{"formula": "Bi3Se4", "sg": "R-3m", "xc": "r2SCAN+rVV10", "density of states within about 0.2 eV of the Fermi energy [states/eV per atom]": 0.373}
{"formula": "RhCo", "sg": "R-3m", "xc": "DFT-PBE", "net magnetization [Bohr magnetons per atom]": 1.09}
{"formula": "GeS", "sg": "Cmcm", "observed": "GeS (orthorhombic layered alpha-GeS, Pnma): band gap 1.56 eV (300 K, optical absorption)", "xc": "DFT (LDA)", "calculated band gap [eV]": 0.37}
{"formula": "Co3NiSi8", "sg": "R-3m", "case": "biaxially strained by +2% in the (10-10) plane, cell otherwise fixed", "xc": "DFT-PBE", "mean NN distance [Å]": 2.331, "smallest first-neighbour distance of cobalt [Å]": 2.315, "longest Co bond length in the first coordination shell [Å]": 2.376}